Q: What does DFT-LDA give for Mo3S3SeTe2 (space group Cm) (remark: doubtful: it includes the strain energy of another functional's geometry)?
A: The formation energy is -0.7 eV/atom.

Task: estimate the EV93 result for BaAu2O4 (space group I4_1/a).
Answer: mean electronic relative permittivity 5.918 and long-wavelength refractive index (mean over directions) 2.433

Q: What does r²SCAN give for Ba2SiGeO6 (space group P2_1)?
A: The static dielectric constant is 10.

Q: What does r2SCAN+rVV10 give for dialuminum triselenide (Al2Se3) (space group Cc)?
A: The volume is 25 Å³/atom.
Measurements on it find a volume of 24.63 Å³/atom (diffraction).

Task: estimate the GGA-PBEsol result for CdZn2Te3 (space group Cc) ((001) in-plane biaxial strain of +0.75%) (remark: doubtful).
Answer: mean electronic relative permittivity 9.147 and long-wavelength refractive index (mean over directions) 3.024

Q: What does rMS-RPBEl give for Pt5GaP (space group P4/mmm) (ε = -4.5% along [110], all other strain components zero)?
A: The density of states within about 0.2 eV of the Fermi level is 0.184 states/eV per atom, the energy relative to the unstrained cell is 46.89 meV/atom and the uniaxial stress, positive in tension is -24.15 GPa.

Q: What does r²SCAN give for Mg2ZnO3 (space group Immm)?
A: The lowest optical phonon at the zone centre (negative if imaginary) is 162.3 cm⁻¹, the mean electronic relative permittivity is 3.509 and the long-wavelength refractive index (mean over directions) is 1.873.

Task: estimate the HSE result for FrBrCl (space group C2/m) (at 3 GPa).
Answer: calculated smallest direct gap 3.195 eV

Q: What does DD-PBE0 give for rhombohedral BiFeO3 (space group R3c) (-1.5% uniaxial strain along [0001], other dimensions held)?
A: The calculated smallest direct gap is 1.986 eV and the largest spin moment on one atom is 3.876 μB.
Measurements on unstrained BiFeO3 (R3c) find an ordered moment of 3.8 μB (for Fe, approximate).

Q: What does rev-vdW-DF2 give for α-N (space group Pa-3) (at 3 GPa) (remark: without LO-TO splitting)?
A: The highest zone-center phonon frequency is 2339 cm-1.
As measured, N2 (Pa-3) at ambient pressure has a highest zone-centre phonon of 2328 cm⁻¹ (Raman).

Task: estimate the GGA-PBEsol result for TiSi2C3 (space group P3m1) (at 10 GPa).
Answer: volume 11 Å³/atom

Task: estimate the HISS result for In2Ga2S3Se (space group P3m1) (at 3 GPa).
Answer: calculated band gap 2.0 eV

Q: What does PET-OMat-S (machine-learned potential) give for Pb2Sn2Se2STe (space group Cm) ((001) plane strained biaxially by +3%, remaining dimensions unchanged)?
A: The energy relative to the unstrained cell is 11.68 meV/atom and the mean in-plane stress, positive in tension is 1.748 GPa.

Task: estimate the mBJ result for Ga3AlSb2P2 (space group Cmm2).
Answer: mean electron effective mass 0.20 m_e

Task: estimate the r2SCAN+rVV10 result for LaPtSn (space group P-6m2) ((11-20) in-plane biaxial strain of -3.6%).
Answer: volume 24 Å³/atom
When unstrained LaPtSn (Pnma) is measured, the volume is 23.63 Å³/atom (diffraction).

Q: What does HSE03 give for Ba2VO4 (space group I4/mmm)?
A: The bulk modulus is 99 GPa.

Q: What does MACE-MPA-0 (machine-learned potential) give for Ba2AuO2Cl (space group R-3m)?
A: The volume is 27 Å³/atom.

Q: What does HISS give for Au2Cu2Sn (space group I4mm)?
A: The volume is 17 Å³/atom.

Q: What does r²SCAN give for ordered BaSe0.25Te0.75 (space group Cmmm) ((001) in-plane biaxial strain of -0.8%)?
A: The longest distance from Te to its first shell of neighbours is 3.543 Å and the strain normal to the (001) plane is 0.591 %.

Q: What does PET-OMAD-S (machine-learned potential) give for wurtzite indium monophosphide (space group P6_3mc)?
A: The bulk modulus is 64 GPa.
In the lab, InP (F-43m) shows a bulk modulus of 73 GPa.

Q: What does r²SCAN give for Sc2YAl3N6 (space group P3m1)?
A: The mean electron effective mass is 0.41 m_e.

Task: estimate the PET-OMat-S+D3(BJ) (machine-learned potential) result for ordered Hf0.5Zr0.5O2 (space group Pc) ((001) plane strained biaxially by +1%, remaining dimensions unchanged).
Answer: energy relative to the unstrained cell 3.527 meV/atom and mean in-plane stress, positive in tension 4.989 GPa

Q: What does GGA-PBEsol give for Ba2GaTaO6 (space group Fm-3m)?
A: The volume is 13 Å³/atom.

Q: What does r²SCAN give for TaNb4Mo (space group Cmmm) (-1% uniaxial strain along [100]) (remark: without LO-TO splitting)?
A: The highest zone-center phonon frequency is 235 cm-1.